ZnIr2Te4 (Fd-3m) was studied in DFT (r2SCAN), where its net magnetic moment μ equals 0.00 μ_B/atom.

SrMg2N2 (strontium magnesium nitride) (P-3m1) was studied in DD-RSH-CAM with spin-orbit coupling, where its calculated E_gap equals 3.32 eV.

AuIrF7 (Imma) was studied in DFT (PBE), where its net magnetic moment μ equals 0.00 μ_B/atom.

β-La was studied in DFT (r2SCAN), where its atomic volume equals 36.9 A^3/atom. As measured, it has a volume of 37.30 Å³/atom (diffraction).

Within hybrid DFT (HSE06), LiAsO3 (C2/c) is found to have an atomic volume of 12.5 A^3/atom. Experimentally, it has a volume of 11.80 Å³/atom (diffraction).

intermetallic Sr3Pt17Au5 (R-3m) was studied in DFT (r2SCAN), where its atomic volume equals 18.6 A^3/atom.

Rb2AuI7 (I4/mmm) was studied in r²SCAN+rVV10, where its mass density equals 4.60 g/cm³, its decomposition energy (negative if stable) equals 54 meV per atom and its cohesive energy (E_coh) equals 2.25 eV per atom.

Within r²SCAN+rVV10, Ta2Nb2O5F10 (Imm2) is found to have an atomic volume of 14.2 A^3/atom.

Within DFT (r2SCAN), NiRh2O4 (nickel rhodium oxide) (Fd-3m) is found to have a formation enthalpy of -0.93 eV per atom.

CaY4Ni2Bi (I4/mcm) was studied in DFT (r2SCAN), where its mass density equals 5.94 g/cm³, its decomposition energy (negative if stable) equals 81 meV per atom, its cohesive energy (E_coh) equals 4.22 eV per atom and its DOS at E_F equals 0.74 per eV per atom.

Within DFT (r2SCAN), Li2BaEuSb2 (lithium barium europium antimonide) (P-3m1) is found to have a mass density of 5.19 g/cm³, a decomposition energy (negative if stable) of 4 meV per atom, a cohesive energy (E_coh) of 3.21 eV per atom and a DOS at E_F of 0.08 per eV per atom.

Within r²SCAN+rVV10, LiBiO2 (lithium bismuth oxide) (Iba2) is found to have a formation enthalpy of -1.63 eV per atom.

α-Al2O3 was studied in hybrid DFT (HSE06), where its formation enthalpy equals -3.15 eV per atom. In the lab, it shows a formation enthalpy of -1669.8 kJ/mol (α, 298 K).

Within DFT (r2SCAN), Hf6RuSb2 (P-62m) is found to have an atomic volume of 21.0 A^3/atom.

CaLa2Cu2O6 (I4/mmm) was studied in DFT (r2SCAN), where its atomic volume equals 13.3 A^3/atom.

Within DFT (r2SCAN), InP3O9 (Cc) is found to have a mass density of 3.37 g/cm³, a decomposition energy (negative if stable) of -69 meV per atom and a cohesive energy (E_coh) of 5.20 eV per atom. In experiments on it, the density is 3.44 g/cm³ (monoclinic, calculated from lattice parameters).